DFT results

Crystal & Symmetry & System & Method & Remark & Result & expt. \\
\hline
Na2SrGeS4 & I-42m & - & PET-MAD-S 1.6 (machine-learned potential) & - & average volume per atom 24.1 Å^3/atom & Na2SrGeS4 (R3c): volume 23.15 Å³/atom (296 K, diffraction) \\
Sn$_2$Ge$_2$S$_7$Se & #156 & at 8 GPa & PBE+D3(BJ) & - & average volume per atom 18.4 Å^3/atom & - \\
SrPdO$_2$ (strontium palladium oxide) & #123 & - & r2SCAN & doubtful & mean density of states in a window of roughly ±0.4 eV centred on E$_F$ 0.343 states/eV per atom & - \\
wurtzite indium mononitride & #186 & - & PBE & - & formation energy 0.10 eV per atom & formation enthalpy -4.8 kcal/mol (298 K) \\
Ti$_3$VO$_6$ (titanium vanadium oxide) & #6 & ε_[010] = -2%, uniaxial & PBEsol & - & a 4.883 angstrom; unit-cell parameter b 2.845 angstrom; lattice parameter c 7.685 angstrom; density 4.670 g cm⁻³; mean nearest-neighbour (NN) spacing 1.973 angstrom; shortest O–neighbor distance in the first coordination shell 1.915 angstrom & - \\
B$_4$C$_2$Sn & #160 & - & rev-vdW-DF2 & - & formation energy 0.78 eV per atom & - \\
Ti$_2$OTeCl$_2$ & #25 & at the lattice parameters of Cr$_2$OTeCl$_2$ & rev-vdW-DF2 & - & net magnetization 0.19 μB per atom & - \\
Sr$_2$TiFeO$_6$ (strontium titanium iron oxide) & #225 & +3% strain along the [110] axis, no transverse cell relaxation & SCAN & doubtful: the run may have ended in a false, metastable or unconverged electronic or spin state & net magnetization 0.27 μB per atom & - \\
high quartz (silicon(IV) oxide) & - & - & r2SCAN & doubtful: it includes the strain energy of another functional's geometry & total energy with respect to the P212121 structure 5.81 meV atom⁻¹ & - \\
Hg$_5$S$_3$SeTe & #44 & - & PET-OMat-S+D3(BJ) (machine-learned potential) & without LO-TO splitting & highest-frequency Γ mode without LO–TO splitting 247 cm-1 & - \\
indium(II) sulfide & - & atomically thin sheet, biaxial strain ε$_∥$ = -0.5% & HSE06@PBE & - & electron affinity 3.46 eV & - \\
Cu3Au-type Cu$_3$Pd & - & under biaxial strain of +2% in the (111) plane & WC & - & mean density of states in a window of roughly ±0.2 eV centred on E$_F$ 0.362 states/eV per atom; average Fermi velocity 6.550 10⁵ m/s; strain energy per atom 7.272 meV atom⁻¹; average in-plane stress (σ$_{xx}$ + σ$_{yy}$)/2 (tensile > 0) 5.303 GPa & - \\
In3P2As & Imm2 & - & PBEsol & without LO-TO splitting & highest-frequency Γ mode without LO–TO splitting 322 cm-1 & - \\
TaW4Nb3 & Cmmm & +6.75% shear strain between [001] and [010] & AM05 & - & calculated electronic band gap 0.00 eV & - \\
cubic SrTiO3 & Pm-3m & +1% uniaxial strain along [001] & GW (G0W0@PBEsol) & - & calculated electronic band gap 3.23 eV & unstrained SrTiO3 (Pm-3m): band gap 3.1 eV (powder, diffuse reflectance) \\
Cr3PO7 & R3m & - & PBE+U & - & max. atomic spin moment m$_s$ 2.970 μB & - \\
PbZnS$_2$ (lead zinc sulfide) & #166 & - & PET-MAD-S 1.6 (machine-learned potential) & - & minimum optical phonon frequency ω$_{min}$ at the Γ point (imaginary modes negative) -30.41 cm-1 & - \\
CoNiZnSn intermetallic & #99 & - & PBEsol & - & mean density of states in a window of roughly ±0.2 eV centred on E$_F$ 0.558 states/eV per atom; spin polarization around the Fermi energy 5.06 %; max. atomic spin moment m$_s$ 0.682 μB & - \\
Si3C & R3m & - & Tersoff (force field) & without LO-TO splitting & highest-frequency Γ mode without LO–TO splitting 881 cm-1 & - \\
SiGe & Cm & -3% biaxial strain in the (010) plane, other dimensions held & PET-MAD-S 1.6 (machine-learned potential) & - & strain energy per atom 24.08 meV atom⁻¹; average in-plane stress (σ$_{xx}$ + σ$_{yy}$)/2 (tensile > 0) -6.499 GPa & - \\
GeSi$_2$ & #156 & - & MACE-MPA-0 (machine-learned potential) & - & average volume per atom 21.3 Å^3/atom & - \\
HgZnS$_2$ (mercury zinc sulfide) & #156 & - & PET-OMAD-S (machine-learned potential) & - & formation energy -0.47 eV per atom & - \\
Ca$_3$In intermetallic & #225 & - & PBEsol & - & mean density of states in a window of roughly ±0.2 eV centred on E$_F$ 0.701 states/eV per atom; average Fermi velocity 3.990 10⁵ m/s & - \\
Nb$_3$AsP$_2$ & #8 & under biaxial strain of +0.75% in the (001) plane & PET-OMAD-S (machine-learned potential) & - & average volume per atom 16.2 Å^3/atom & - \\